First-principles data

Li-Zr-Ru-Bi compound LiZrRuBi (No. 216)
functional: vdW-DF-cx
formation energy: -0.37 eV per atom

SrSbAs (No. 156), on the lattice of BaSbAs
functional: optB88-vdW
density of states within about 0.2 eV of the Fermi level: 0.262 states/eV per atom

Ga2PAs (No. 156), -1% biaxial strain in the (0001) plane
functional: DFT (PBEsol)
calculated band gap: 0.94 eV
lab value: unstrained Ga2PAs (alloy, F-43m): band gap = 2.0 eV (300 K)

Nb-Pt-Cu-Ni compound Nb6Pt3CuNi2 (No. 12)
functional: r²SCAN+SOC
density of states within about 0.4 eV of the Fermi level: 0.655 states/eV per atom